Compound	Space group	Theory	Remark	Formation energy [eV/atom]	experiment
CeYNi6B4	P6/mmm	GGA-PBEsol	-	-0.44	-
ordered YScAl0.5In0.5Sb3	P2/m	GGA-PBEsol	-	-0.58	-
rock-salt InP	-	RPBE	-	0.02	InP (F-43m): formation enthalpy -88.7 kJ/mol (298 K)
ordered W0.25Mo0.75Te2	Pmm2	DFT-LDA	-	-0.20	-
CrMnPBi	P3m1	GGA-PBEsol	-	0.03	-
ordered Ge0.875Sn0.125	P3m1	GGA-PBEsol	-	0.04	-
SrCd	Pm-3m	MACE-MPA-0 (machine-learned potential)	-	-0.34	-
WTiC2	P3m1	MS2	doubtful: it includes the strain energy of another functional's geometry	0.21	-
LaAl6	Pm-3m	PET-MAD-S 1.6 (machine-learned potential)	-	0.54	-
Ge2Si3C3Sn2	R3m	SevenNet-0 (machine-learned potential)	-	0.30	-
Cd5HgSe5Te	P3m1	DFT-LDA	-	-0.43	-
SnPb2Se2Te	P3m1	PET-OMat-S (machine-learned potential)	doubtful: it includes the strain energy of another functional's geometry	-0.47	-
TiCoNi2Si8	Cmmm	GGA-PBEsol	-	-0.35	-
SnSi6C7	R3m	DFT-LDA	doubtful: it includes the strain energy of another functional's geometry	-0.03	-
RuS2	Pnnm	LAK	doubtful: it includes the strain energy of another functional's geometry	-0.64	RuS2 (Pa-3): formation enthalpy -47 kcal/mol (298 K)
Mg4CdZnO6	P-3m1	r2SCAN meta-GGA	doubtful: it includes the strain energy of another functional's geometry	-2.46	-
Y2Ga2AlN5	I4mm	MACE-MPA-0 (machine-learned potential)	-	-0.79	-
La3Ti2AlO9	P4/mmm	GGA-PBEsol	-	-3.32	-
w-BN	P63mc	GGA-PBE	-	-1.44	formation enthalpy -263.2 kJ/mol (powder, 298.15 K, fluorine bomb calorimetry)
FeCoPtMn	Pmmm	BLYP	not the ground state; doubtful: it includes the strain energy of another functional's geometry	0.04	-
ZrCd	P4/nmm	PET-OMat-S (machine-learned potential)	-	-0.13	-
PbGe3S4	Pm	rev-vdW-DF2	-	-0.44	-
ordered ZrGe0.5Si0.5O4	I-4	WC	-	-2.93	-
ordered Na0.25Li1.75O	Cm	GGA-PBE	doubtful: it includes the strain energy of another functional's geometry	-1.72	-
SrNiPO5	C2	PBE+U	-	-2.40	-
Sn2PbSi	R3m	GGA-PBE	-	0.23	-
LiBiO3	R-3	r2SCAN meta-GGA	doubtful: it includes the strain energy of another functional's geometry	-1.33	-
Ga5AlAs6	R3	PET-OMat-S (machine-learned potential)	-	-0.35	-
ordered HgZnPBr0.5Cl0.5	P3m1	PET-OMAD-S (machine-learned potential)	-	-0.30	-
Eu2Zn2In	P4/mbm	PBE+U	-	-0.29	-
ScInGa2O6	R3	GGA-PBEsol	doubtful: it includes the strain energy of another functional's geometry	-2.23	-
ordered Rb0.5Na0.5HO	Pm	PBE+D3	-	-1.40	-